When KLiMnO₂ (C2/m) (spins ferromagnetic) is calculated with TASK, the total magnetic moment per atom is 1.00 Bohr magnetons per atom.
When ordered Sn₀.₅Ge₀.₅Te₂ (P-42c) is calculated with MACE-MPA-0 (machine-learned potential), the polycrystalline shear modulus in the Voigt-Reuss-Hill approximation is 6.52 GPa, the aggregate Young's modulus Y (VRH) is 17.26 GPa, the elastic stiffness c11 is 18.93 GPa, the elastic stiffness c12 is 11.81 GPa, the elastic stiffness c13 is 17.47 GPa and the elastic stiffness c33 is 29.11 GPa.
When FGaSe (P6₃mc) is calculated with GGA-PBEsol (remark: without LO-TO splitting), the highest phonon wavenumber at q = 0 (without LO–TO splitting) is 300 1/cm.
We ran LAK on As₂Ga₂ORb₂ (C2/m) and found that its average volume per atom is 25.3 Å³/atom.
We ran PET-OMAD-S (machine-learned potential) on BCaMg₂N₃ (I4/mmm) and found that its average volume per atom is 12.0 Å³/atom.
When WBO4 (I-4) is calculated with PET-OMat-S (machine-learned potential) (remark: doubtful: it relaxed to a cell whose proportions differ from the given one's by over 8%), the bulk modulus K is 20 GPa.
When Co₅Mo (Cmmm) is calculated with BEEF-vdW, the total magnetic moment per atom is 0.86 Bohr magnetons per atom.
We ran r²SCAN+rVV10 on Al₃As₂B₃N₄ (P3m1) (-1% biaxial strain in the (0001) plane) and found that its strain component in the direction normal to (0001) is 0.334 %.
We ran vdW-DF-cx on Al₆TaV (Cmmm) and found that its density of states N(E) averaged over approximately EF ± 0.4 eV is 0.239 states/eV per atom.
We ran GW (G0W0@r²SCAN) on Ca2HgO3 (P-3m1) and found that its computed band gap is 2.66 eV.
We ran DFT-LDA on ordered W₀.₅Mo₂.₅Al (P-4m2) and found that its density of states N(E) averaged over approximately EF ± 0.2 eV is 0.451 states/eV per atom.
We ran PBEsol+D3(BJ) on C8H20AsLiO4 (C2/c) and found that its largest atomic spin magnetic moment is 0.725 μ_B.
We ran PET-OMat-S (machine-learned potential) on Na₃O₄Pu (Fmmm) (+1.2% biaxial strain in the (001) plane) and found that its average volume per atom is 13.8 Å³/atom. In the lab, unstrained Na3O4Pu (Fmmm) shows a volume of 13.32 Å³/atom (298 K, diffraction).
We ran PET-OMAD-S (machine-learned potential) on Cu₂Ge₃ (P6₃/mmc) (on the lattice of Au2Ge3) and found that its polycrystalline shear modulus in the Voigt-Reuss-Hill approximation is 12.18 GPa, its aggregate Young's modulus Y (VRH) is 32.39 GPa, its elastic stiffness c11 is 55.37 GPa, its elastic stiffness c12 is 20.44 GPa, its elastic stiffness c13 is 14.32 GPa and its elastic stiffness c33 is 77.57 GPa.
When CoCuMg₂O₆ (R3) (on the lattice of Mg2IrCuO6) is calculated with r²SCAN, the mean distance to the closest neighbouring atom is 1.925 angstrom and the average of the 6 shortest interatomic distances from the Co site is 1.889 angstrom.
We ran r²SCAN+rVV10 on Na2Li2MgZnTe4 (Cm) (+3.6% uniaxial strain along [010], other dimensions held) and found that its computed Eg^dir is 1.504 eV.